Calculated properties

MgZnO2 (P3m1), (0001) in-plane biaxial strain of +2%, no out-of-plane cell relaxation by HSE06@PBE -> calculated minimum direct band gap 3.334 eV; vs experiment: MgZnO2 (alloy, P63mc): band gap = 4.5 eV (film)
CaCu5-type LaCo5 (P6/mmm) by MS2 -> near-Fermi-level density of states (DOS, window half-width ≈ 0.2 eV) 1.190 states/eV per atom, spin polarisation in the vicinity of the Fermi level -74.69 %, largest atomic spin magnetic moment 1.644 μ_B; vs experiment: ordered moment = 1.76 μB (for Co, 293 K, time-of-flight neutron powder diffraction)
TiV2 (Fd-3m), ε = +1.5% along [111], all other strain components zero by r2SCAN -> ⟨d_NN⟩ 2.656 Å, shortest Ti nearest-neighbour distance 2.941 Å, maximum distance from Ti to its first-shell neighbors 3.130 Å
Ge2Si3 (C2/m), +1% biaxial strain in the (001) plane by GFN1-xTB (tight binding) (remark: doubtful: the gap is so narrow that the bands may be inverted) -> effective mass of electrons 0.29 m0
Au2Ge2S5 (P-3m1) by PBE+SOC (remark: doubtful) -> near-Fermi-level density of states (DOS, window half-width ≈ 0.2 eV) 0.534 states/eV per atom
Ge8Si7C (Cm), -0.8% [001] uniaxial strain by PBE+D3 -> near-Fermi-level density of states (DOS, window half-width ≈ 0.4 eV) 0.079 states/eV per atom
NaCl-type zirconium monoarsenide by r2SCAN (remark: doubtful: it includes the strain energy of another functional's geometry) -> energy relative to the P63/mmc phase 66.74 meV per atom
Ti3W3C2N4 (P3m1) by MACE-MPA-0 (machine-learned potential) -> atomic volume 10.0 Å³/atom
SnSSe (P-3m1), -2.4% (0001) biaxial strain by PBE+D3(BJ) -> E_strain 12.04 meV per atom, half-trace of the in-plane stress tensor (compression negative) -3.474 GPa
PbSe (Pm-3m) by r2SCAN (remark: doubtful: it includes the strain energy of another functional's geometry) -> formation energy -0.41 eV/atom; vs experiment: PbSe (Fm-3m): formation enthalpy = -24.6 kcal/mol (298 K)
barium calcium tungsten oxide (I4/m) by HSE06@PBE -> calculated minimum direct band gap 4.661 eV; vs experiment: band gap = 3.6 eV (powder, diffuse reflectance)
fluorite-type Al2Cu, -2% (001) biaxial strain by PET-OMAD-S (machine-learned potential) -> wavenumber of the lowest-lying optical phonon at the Brillouin zone centre (negative if imaginary) 265.6 cm-1
rock-salt AgCl (Fm-3m) by PBE -> bulk modulus B_0 42 GPa; vs experiment: bulk modulus = 44.03 GPa
Ga2ScInN4 (P2/m) by LDA -> formation energy -0.73 eV/atom
La2YAlO6 (R-3) by SevenNet-l3i5 (machine-learned potential) -> bulk modulus B_0 142 GPa
monoclinic Nb6C5 (C2/m) by WC -> near-Fermi-level density of states (DOS, window half-width ≈ 0.4 eV) 0.353 states/eV per atom
SnSiGe2 (Cm) by MACE-MPA-0 (machine-learned potential) -> atomic volume 25.3 Å³/atom
ZrTi3O8 (Cm), at 5 GPa by r2SCAN (remark: doubtful) -> directionally averaged hole effective mass (harmonic mean) 3.290 m0
Ge3Si7 (Cm), -2% (100) biaxial strain by PBE -> directionally averaged hole effective mass (harmonic mean) 0.182 m0, E_strain 10.16 meV per atom, half-trace of the in-plane stress tensor (compression negative) -3.874 GPa
NbWS2Se2 (P-6m2), +2% (0001) biaxial strain by RPBE -> near-Fermi-level density of states (DOS, window half-width ≈ 0.2 eV) 0.519 states/eV per atom
VGe2As, two-dimensional structure, in-plane ε_xx = ε_yy = -0.5% by PBEsol -> calculated VBM–CBM gap 0.00 eV
BeBrCl (Ima2), +2% uniaxial strain along [001], other dimensions held by GLLB-SC -> effective mass of electrons 0.51 m0
Zr3C (P6322) by SevenNet-l3i5 (machine-learned potential) -> wavenumber of the lowest-lying optical phonon at the Brillouin zone centre (negative if imaginary) 88.99 cm-1
In8SeSTe6 (Cmm2), +3% uniaxial strain along [010] by HSE06 -> calculated VBM–CBM gap 0.44 eV